Within PBEsol+SOC, Ba1 Ca2 Pt1 Y1 (space group P4/mmm) (remark: doubtful: it includes the strain energy of another functional's geometry) is found to have an E_f of -0.40 eV per atom. S1 Se1 Sn1 (space group I41md) (uniaxially strained by +1% along [110]) was studied in PET-MAD-S 1.6 (machine-learned potential), where its energy difference ΔE with respect to the unstrained lattice equals 0.302 meV atom⁻¹ and its axial stress under uniaxial loading (tensile positive) equals 0.414 GPa. Within DFT-r2SCAN, Mg1 Sn1 Zn1 Zr1 (space group Pmmm) is found to have an electrical resistivity at 300 K of 11.3 uOhm cm. Within PET-OMat-S (machine-learned potential), Au2 Ga2 Hf1 La1 (space group P-6m2) is found to have a cell volume per atom of 21.2 Å3/atom. CdHgS2 (space group P3m1) (-1.2% biaxial strain in the (0001) plane) was studied in DFT-PBEsol, where its cell volume per atom equals 24.8 Å3/atom. Ba2 Cu1 F1 O2 (space group R-3m) was studied in RS-DDH, where its calculated direct gap E_g,dir equals 4.875 eV. Ag1 Rb2 Sb1 (space group Cmcm) was studied in DFT-HSE06, where its calculated E_g equals 1.77 eV. I6 K2 La1 Tl1 (space group R3) was studied in PET-OMAD-S (machine-learned potential), where its softest optical mode frequency at q = 0 (negative if unstable) equals 22.71 1/cm. C2 Ge1 O4 (space group C2/c) was studied in rVV10, where its B_0 equals 17 GPa. Within DFT-PBEsol, wolframite-type ScTaO4 (space group P2/c) (uniaxially strained by -2% along [010]) is found to have a softest optical mode frequency at q = 0 (negative if unstable) of 112.6 1/cm, a mean electronic dielectric constant ε_∞ of 5.128 and a directionally averaged long-wavelength refractive index of 2.264. Within rVV10, S (space group Cmme) (remark: doubtful: it relaxed to a cell whose proportions differ from the given one's by over 8%; without LO-TO splitting) is found to have a maximum zone-center phonon frequency (no LO-TO splitting) of 699 1/cm. In experiments on S (orthorhombic (rhombic), Fddd), the highest zone-centre phonon is 473 cm⁻¹ (polycrystal, 300 K, Raman-active Ag internal mode, Raman scattering). Within GAM, Ba3 Ni1 O4 (space group I4/mmm) is found to have a cell volume per atom of 18.4 Å3/atom. Hf1 Pd1 Si1 (space group Pnma) was studied in SOGGA, where its cell volume per atom equals 15.6 Å3/atom. In the lab, Hf1 Pd1 Si1 (Pnma) shows a volume of 16.05 Å³/atom (diffraction). Ag1 Al1 S3 Zn1 (space group Cm) was studied in GW (G0W0@HSE06), where its calculated direct gap E_g,dir equals 3.010 eV. Within DFT (LDA), Au1 Ba2 P1 (space group R3m) is found to have a calculated E_g of 0.71 eV. Cu4 Lu4 O4 S1 Se3 (space group P4mm) was studied in DFT-r2SCAN, where its conduction-band effective mass equals 0.24 m₀. Within DFT-r2SCAN, C4 Nb1 Ta2 Ti1 (space group Pmm2) is found to have an E_f of -0.85 eV per atom. In4Al3P6As (space group Cm) was studied in DFT-PBEsol, where its cell volume per atom equals 23.4 Å3/atom. Within DFT (LDA), As1 Ga1 H1 K1 (space group P3m1) is found to have a cell volume per atom of 19.9 Å3/atom. Within DFT-r2SCAN, Mg2 Si1 (space group Fm-3m) (+2% equibiaxial strain in (110)) is found to have an energy difference ΔE with respect to the unstrained lattice of 7.165 meV atom⁻¹ and a mean in-plane normal stress in the tension-positive convention of 2.621 GPa. Within PET-OMAD-S (machine-learned potential), TiTa2N (space group P4/nmm) (remark: without LO-TO splitting) is found to have a maximum zone-center phonon frequency (no LO-TO splitting) of 641 1/cm. TiPtS3Te (space group P3m1) was studied in r2SCAN+D3(BJ), where its E_f equals -0.93 eV per atom. Al2 Ga1 P3 (space group Imm2) was studied in PET-MAD-S 1.6 (machine-learned potential), where its B_0 equals 80 GPa. Within DFT-PBEsol, AgGaSe2 (space group Pmn21) is found to have a DOS near E_F (about ±0.2 eV) of 0.065 states/eV per atom and an E − E(I-42d) of 75.35 meV atom⁻¹.